First-principles data

- YAu2 (I4/mmm): PBEsol (remark: not checked against measurements) electron-phonon coupling parameter 0.202, λ_tr (∥ a) 0.227, transport EPC constant λ_tr (c axis) 0.189, ω_ln (log-averaged phonon frequency) 9.85 meV
- ditantalum nitride (Ta2N) (P-3m1): r2SCAN + SOC (remark: not checked against measurements) electron-phonon coupling parameter 0.598, λ_tr (∥ a) 0.681, transport EPC constant λ_tr (c axis) 0.631, ω_ln (log-averaged phonon frequency) 19.4 meV
- Cu5Ca (P6/mmm): r²SCAN (remark: not checked against measurements) electron-phonon coupling parameter 0.216, λ_tr (∥ a) 0.201, transport EPC constant λ_tr (c axis) 0.228, ω_ln (log-averaged phonon frequency) 15.2 meV
- Pd5Sr (P6/mmm): PBEsol (remark: not checked against measurements) electron-phonon coupling parameter 0.342, λ_tr (∥ a) 0.342, transport EPC constant λ_tr (c axis) 0.396, ω_ln (log-averaged phonon frequency) 11.4 meV
- Cu2YSi2 (I4/mmm): r²SCAN (remark: not checked against measurements) electron-phonon coupling parameter 0.225, λ_tr (∥ a) 0.239, transport EPC constant λ_tr (c axis) 0.231, ω_ln (log-averaged phonon frequency) 22.3 meV
- Ru2B3 (P63/mmc): PBEsol (remark: not checked against measurements) electron-phonon coupling parameter 0.127, λ_tr (∥ a) 0.120, transport EPC constant λ_tr (c axis) 0.163, ω_ln (log-averaged phonon frequency) 35.9 meV
- NiAs-type SnIr: r2SCAN + SOC (remark: not checked against measurements) electron-phonon coupling parameter 0.390, λ_tr (∥ a) 0.376, transport EPC constant λ_tr (c axis) 0.444, ω_ln (log-averaged phonon frequency) 9.62 meV
- Ti3B4 (Immm): r²SCAN (remark: not checked against measurements) electron-phonon coupling parameter 0.226, λ_tr (∥ a) 0.265, transport electron-phonon coupling constant λ_tr along b 0.248, transport EPC constant λ_tr (c axis) 0.231, ω_ln (log-averaged phonon frequency) 45.2 meV
- LiIrAl2 (Fm-3m): RPBE (remark: not checked against measurements) electron-phonon coupling parameter 0.463, transport EPC constant λ_tr 0.460, ω_ln (log-averaged phonon frequency) 16.2 meV
- Heusler AlScAu2: r²SCAN (remark: not checked against measurements; the phonons aren't converged; the lattice has imaginary phonons at 295 K in one or more functionals) electron-phonon coupling parameter 1.51, transport EPC constant λ_tr 1.55, ω_ln (log-averaged phonon frequency) 4.13 meV [measured: electron–phonon coupling constant 0.77 (by McMillan's formula, inverted McMillan formula from Tc and the Debye temperature)]
- NiAs-type nickel bismuthide: r²SCAN (remark: not checked against measurements) electron-phonon coupling parameter 0.353, λ_tr (∥ a) 0.369, transport EPC constant λ_tr (c axis) 0.394, ω_ln (log-averaged phonon frequency) 11.4 meV
- purple gold (AuAl2): RPBE (remark: not checked against measurements) electron-phonon coupling parameter 0.362, transport EPC constant λ_tr 0.334, ω_ln (log-averaged phonon frequency) 17.5 meV